Calculated properties

Within GGA-PBEsol, FeBiO3 (space group R3c, #161) (ferromagnetic order) is found to have a heat of formation of -1.2 eV/atom.
Within GGA-PBEsol, zinc-blende HfC is found to have a heat of formation of -0.3 eV/atom. Experimentally, HfC (B1, Fm-3m) has a formation enthalpy of -230.3 kJ/mol (298 K).
Within r²SCAN, PbGe4Si7 (space group Cm, #8) is found to have a heat of formation of 0.1 eV/atom.
Within r²SCAN, Co3RuSi8 (space group C2/m, #12) (remark: doubtful: it includes the strain energy of another functional's geometry) is found to have a heat of formation of -0.4 eV/atom.
Within SCAN, TaHfN2 (space group P-6m2, #187) (remark: doubtful: it includes the strain energy of another functional's geometry) is found to have a heat of formation of -1.5 eV/atom.
NiMg2 (space group Fm-3m, #225) was studied in TPSS (remark: doubtful: it includes the strain energy of another functional's geometry), where its heat of formation equals 0.1 eV/atom. Measurements on NiMg2 (P6222) find a formation enthalpy of -36.3 kJ/mol (calorimetry).
Within SevenNet-0 (machine-learned potential), BaGeZr2O6 (space group Pmm2, #25) is found to have a heat of formation of -2.8 eV/atom.
CdHgTe2 (space group P3m1) (P3m1 order with 25% unlike pairs) was studied in DFT-LDA (remark: doubtful: it includes the strain energy of another functional's geometry), where its heat of formation equals -0.2 eV/atom.
AlB4N3P2 (space group Cm, #8) was studied in GGA-PBE (remark: doubtful: it includes the strain energy of another functional's geometry), where its heat of formation equals -0.6 eV/atom.
Within SevenNet-l3i5 (machine-learned potential), Zn4Te3Se (space group Pm-3m, #221) is found to have a heat of formation of -0.2 eV/atom.
Within rVV10, PbSiCTe (space group R3m) is found to have a heat of formation of 0.6 eV/atom.
SnPd6GeSi (space group P-6, #174) was studied in r²SCAN (remark: doubtful: it includes the strain energy of another functional's geometry), where its heat of formation equals -0.6 eV/atom.